[PBE0] tetragonal potassium periodate (No. 88): calculated minimum direct energy gap = 5.37 eV
[TASK] monoclinic calcium metavanadate (No. 12), with r2SCAN cell and atomic positions: calculated minimum direct energy gap = 3.58 eV
[r2SCANh] tetragonal Ba3InS4Cl (No. 140), using the r2SCAN-rVV10 relaxed structure: calculated minimum direct energy gap = 4.03 eV
[CAM-B3LYP] monoclinic CeWO4Cl (No. 7), lattice parameters and atomic positions from r2SCAN+U: calculated minimum direct energy gap = 6.29 eV
[an optimally tuned hybrid with spin-orbit coupling] half-Heusler LiCdP (No. 216), with r2SCAN cell and atomic positions: calculated minimum direct energy gap = 1.40 eV; vs lab value: band gap 1.3 eV (half-Heusler)
[HSEsol] tetragonal thulium phosphate (No. 141) (remark: 4f levels left out): calculated minimum direct energy gap = 8.20 eV
[DFT (r2SCAN)] thenardite (sodium sulfate): calculated minimum direct energy gap = 5.96 eV
[revPBE+D3] Cs3Nb2AsSe11 (Cc): calculated minimum direct energy gap = 1.27 eV
[PBE0] olivine cadmium orthogermanate, with r2SCAN cell and atomic positions: calculated minimum direct energy gap = 3.52 eV
[hybrid DFT (HSE06)] orthorhombic chromium(II) chloride (No. 58): calculated minimum direct energy gap = 3.93 eV
[r2SCANh] tetragonal InAlP2 (No. 122), with r2SCAN cell and atomic positions: calculated minimum direct energy gap = 2.46 eV; vs lab value: In0.5Al0.5P (zincblende random alloy, F-43m): smallest direct gap 2.6 eV (film, low-temperature optical absorption)
[PBE0] α-SnS (Pnma): calculated minimum direct energy gap = 2.30 eV; vs lab value: smallest direct gap 1.5 eV (orthorhombic alpha)